First-principles data

crystal; symmetry; system; expt.; theory; remark; top zone-centre optical mode [cm⁻¹]
ScGa2AlO6; Cm; -; -; SevenNet-0 (machine-learned potential); without LO-TO splitting; 718
In₂Ni; P-3m1, #164; -; -; DFT-PBEsol; without LO-TO splitting; 211
TiHf₃O₈; Cmmm, #65; -; -; SevenNet-l3i5 (machine-learned potential); without LO-TO splitting; 683
GaIn₂P₃; I-4m2, #119; -; -; DFT-PBE; without LO-TO splitting; 333
SiO2; P6422; +4.5% biaxial strain in the (0001) plane; unstrained SiO2 (rutile (stishovite), P42/mnm): highest zone-centre phonon 967 cm⁻¹ (Raman scattering); non-SCC DFTB (tight binding); without LO-TO splitting; 1166
AsGa₂AlN₄; Pm, #6; -; -; DFT-PBE; without LO-TO splitting; 793
Ga7P4As3; R3m; -; -; GFN1-xTB (tight binding); without LO-TO splitting; 336
In₂SnTe₄; -; two-dimensional structure, using the SnSc₂Te₄ cell parameters; -; PET-MAD-S 1.6 (machine-learned potential); without LO-TO splitting; 162